First-principles data

crystal; space group; system; functional; remark; average volume per atom [Å³ per atom]; experiment
Sn4AuCo2; R-3m, No. 166; at a pressure of 5 GPa; DFT (PBEsol); -; 18; -
Ni4Co; Immm, No. 71; -; DFT (r2SCAN); -; 11; -
ordered PtCoGe0.5Si1.5; Pm, No. 6; -; DFT (r2SCAN); -; 14; -
GaCuPdPt; P4mm, No. 99; -; vdW-DF2; -; 16; -
PdPt2Ta; Pmmn, No. 59; -1.6% (001) biaxial strain; SevenNet-l3i5 (machine-learned potential); -; 16; -
K2Ti4O9; C2/m; -; hybrid DFT (HSE06); -; 13; -
La4GeP2Se; Cmmm; -; PET-OMat-S (machine-learned potential); -; 29; -
TiKCl3; P6_3/mmc, No. 194; -; DFT (r2SCAN); -; 24; -
hcp Fe; P63/mmc; -; optB88-vdW; -; 10; Fe (Im-3m): volume = 11.84 Å³/atom (diffraction)
VKCl6; F-43m, No. 216; -2% strain applied along the [111] axis; SevenNet-0 (machine-learned potential); -; 31; -
Sn2Mn2La; I4/mmm, No. 139; -; MACE-MPA-0 (machine-learned potential); not the ground state; 23; -
In2Si5; R-3m, No. 166; -; DFT (r2SCAN); -; 19; -